Calculated properties

With OFR2, we obtain for cubic ZrAgSn [F4̄3m] a density of states within about 0.2 eV of the Fermi level of 0.650 states/eV per atom and a mean Fermi velocity of 4.379 10⁵ m/s. With DFT (PBEsol), we obtain for rhombohedral Ru₂CoAl₄ [R3̄m] (-2% strain applied along the [112̄0] axis) a density of states within about 0.2 eV of the Fermi level of 0.511 states/eV per atom, an energy relative to the unstrained cell of 3.457 meV/atom and a uniaxial stress, positive in tension of -3.795 GPa. Calculations on fcc Ir [Fm-3m] (-1.6% biaxial strain in the (111) plane) with DFT (PBEsol) yield a density of states within about 0.2 eV of the Fermi level of 0.878 states/eV per atom, a mean Fermi velocity of 8.081 10⁵ m/s, a Drude plasma energy (mean over directions) of 10.98 eV, a Drude plasma energy (in the basal plane) of 10.96 eV, a Drude plasma energy (along c) of 11.02 eV and a resistivity times mean free path, ρλ (mean over directions) of 3.626 10⁻¹⁶ Ω m². Measurements on Ir (Fm-3m) find a product of resistivity and mean free path of 3.8 10⁻¹⁶ Ω m² (film, 295 K, by Fuchs' model, Fuchs-Sondheimer fit of resistivity against thickness). With DFT-LDA, we obtain for ZnAl3 [Cmmm] a density of states within about 0.2 eV of the Fermi level of 0.337 states/eV per atom and a mean Fermi velocity of 12.06 10⁵ m/s. With PBEsol+SOC, we obtain for monoclinic Ni₂CuZn [C2/m] a density of states within about 0.2 eV of the Fermi level of 0.726 states/eV per atom and a largest spin moment on one atom of 0.025 μB. Calculations on W3MoC4 [P-6m2] with DFT (r2SCAN) yield a density of states within about 0.2 eV of the Fermi level of 0.153 states/eV per atom. With DFT-LDA, we obtain for AlPt2In [Cmcm] a density of states within about 0.2 eV of the Fermi level of 0.265 states/eV per atom. With rVV10, we obtain for 2H-vanadium ditelluride a density of states within about 0.2 eV of the Fermi level of 0.332 states/eV per atom, a spin polarisation near the Fermi level of -41.52 % and a largest spin moment on one atom of 1.011 μB. With SCAN, we obtain for tetragonal CaNiGeH [P4/nmm] a density of states within about 0.2 eV of the Fermi level of 0.325 states/eV per atom. Calculations on V2PtSi2 [Immm] (on the lattice of V2NiSi2) with mBEEF yield a density of states within about 0.2 eV of the Fermi level of 0.482 states/eV per atom. Calculations on ScCu2Ga4 [R-3m] (on the lattice of ScIr2Ga4) with DFT-LDA yield a density of states within about 0.2 eV of the Fermi level of 0.348 states/eV per atom. With hybrid DFT (HSE06), we obtain for orthorhombic Ba₄ZnCd [Cmmm] a density of states within about 0.2 eV of the Fermi level of 0.880 states/eV per atom, a shear modulus (Hill average) of 9.71 GPa, a Young's modulus (Hill average) of 23.64 GPa, a Poisson's ratio (Hill average) of 0.217, a longitudinal speed of sound in a polycrystal of 2.494 km/s and a transverse speed of sound in a polycrystal of 1.499 km/s. Calculations on trigonal Nb₂W₃Mo₄ [P3̄m1] (+1% biaxial strain parallel to (0001)) with HLE17 yield a density of states within about 0.2 eV of the Fermi level of 0.589 states/eV per atom. Calculations on Ti2NbNi [P4/mmm] with DFT-LDA yield a density of states within about 0.2 eV of the Fermi level of 1.003 states/eV per atom and a mean Fermi velocity of 3.197 10⁵ m/s. Calculations on ε-FeSi-type nickel monosilicide (-1.2% strain applied along the [111] axis) with DFT (PBEsol) yield a density of states within about 0.2 eV of the Fermi level of 0.330 states/eV per atom, an energy relative to the unstrained cell of 1.062 meV/atom and a uniaxial stress, positive in tension of -2.378 GPa. With DFT (PBEsol), we obtain for monoclinic Sc₄AsSb₂Bi [P2/m] ((001) plane strained biaxially by -3.6%, remaining dimensions unchanged) a density of states within about 0.2 eV of the Fermi level of 0.195 states/eV per atom, an energy relative to the unstrained cell of 33.95 meV/atom and a mean in-plane stress, positive in tension of -6.887 GPa.